DFT results

Crystal, Symmetry, Case, Functional, Remark, ω_max(Γ) [cm^-1], observed
MgSe2, #58, -, DFT (r2SCAN), without LO-TO splitting, 279, -
LaPtSn, P-6m2, "-3.6% biaxial strain in the (11-20) plane, other dimensions held", DFT (PBEsol), without LO-TO splitting, 202, -
Na2HfBr2I4, #12, -, DFT (r2SCAN), without LO-TO splitting, 191, -
Na2Cu2ZrSe4, #12, -, hybrid DFT (HSE06), without LO-TO splitting, 227, -
InAlO3, #194, under 3 GPa pressure, DFT (PBEsol), without LO-TO splitting, 776, -
carborundum, #44, under 2 GPa pressure, GFN1-xTB (tight binding), without LO-TO splitting, 843, "SiC (3-layer polytype, F-43m) at ambient pressure: highest zone-centre phonon = 795 cm⁻¹ (Raman)"
Na3MnH6, #148, -, DFT (r2SCAN), without LO-TO splitting, 1787, -
BaPdO3, #186, "uniaxial [11-20] strain of +2.4%, laterally clamped", DFT (PBEsol), without LO-TO splitting, 597, -
Pt3CuAl2, #156, "biaxial ε∥ = +3.6%, (0001) plane", EAM (force field), doubtful: it relaxed to a cell whose proportions differ from the given one's by over 8%; without LO-TO splitting, 270, -
MgSbO2F, #11, "ε_[001] = -1%, uniaxial", r2SCAN+rVV10, without LO-TO splitting, 693, -
gallium(I) chloride, #63, "uniaxial [001] strain of +1.6%, laterally clamped", r2SCAN+D3(BJ), doubtful: it relaxed to a cell whose proportions differ from the given one's by over 8%; without LO-TO splitting, 321, -
1T-titanium disulphide, #164, sheared by +1.12% between the [11-20] and [1-100] axes, HSE06+D3(BJ), without LO-TO splitting, 415, -
SrMg2H6, #123, under 8 GPa pressure, N12, without LO-TO splitting, 2154, -
NiAgC4N4, Cmcm, -, r2SCAN+D3(BJ), without LO-TO splitting, 2263, -
TiPtZnIn, F-43m, on the lattice of TiNiZnIn, DFT (r2SCAN), without LO-TO splitting, 231, -
titanium orthosilicate, #82, -, MACE-MPA-0 (machine-learned potential), without LO-TO splitting, 964, -